Benchmark for Sc3Ni2Si3 (Cmcm)

Volume: experiment: 15.80 Å³/atom (diffraction) | calculated: r²SCAN 15.61 Å³/atom; PBE 15.8 Å³/atom; PBEsol 15.3 Å³/atom; r²SCAN+rVV10 15.49 Å³/atom